DFT results

Within DFT (r2SCAN), Na$_{2}$Sc$_{3}$Te$_{6}$ in C2/m is found to have an atomic volume of 30.9 Å³/atom. Heusler Ni2ZrIn in Fm-3m was studied in DFT (r2SCAN), where its atomic volume equals 15.4 Å³/atom. Ti$_{8}$N$_{5}$ in P-4m2 was studied in DFT (PBEsol), where its atomic volume equals 11.3 Å³/atom. Within r2SCAN+rVV10, Ni$_{5}$Ir in C2/m is found to have an atomic volume of 11.2 Å³/atom. Within DFT (r2SCAN), C14 Laves phase UNi$_{2}$ is found to have an atomic volume of 14.3 Å³/atom. Experimentally, UNi2 (P63/mmc) has a volume of 14.69 Å³/atom (diffraction). Within DFT (r2SCAN), Ca$_{2}$AgSbO$_{6}$ in P2$_{1}$/c is found to have an atomic volume of 13.1 Å³/atom. Sc4CS2 in Cmmm was studied in DFT (r2SCAN), where its atomic volume equals 18.4 Å³/atom. Within r2SCAN+rVV10, ZnBe3Te4 in I-42m is found to have an atomic volume of 23.7 Å³/atom. KNdO$_{2}$ in R-3m was studied in DFT (r2SCAN), where its atomic volume equals 17.8 Å³/atom. Within DFT (r2SCAN), MnCo5 in P-62m is found to have an atomic volume of 11.2 Å³/atom. Within DFT (r2SCAN), Y$_{2}$AlTe in R-3m is found to have an atomic volume of 28.3 Å³/atom. Within DFT (r2SCAN), FeAlSi in I4mm is found to have an atomic volume of 12.1 Å³/atom. Within hybrid DFT (HSE06), wurtz-stannite Li$_{2}$CdGeO$_{4}$ is found to have an atomic volume of 11.7 Å³/atom. Experimentally, it has a volume of 11.65 Å³/atom (diffraction). Within DFT (r2SCAN), GeSi$_{3}$ in P-4m2 is found to have an atomic volume of 20.7 Å³/atom. Pb$_{8}$Ti$_{8}$O$_{23}$ in Pm was studied in r2SCAN+U, where its atomic volume equals 13.3 Å³/atom. Th$_{2}$Sb$_{3}$Se in P4mm was studied in r2SCAN+rVV10, where its atomic volume equals 28.2 Å³/atom.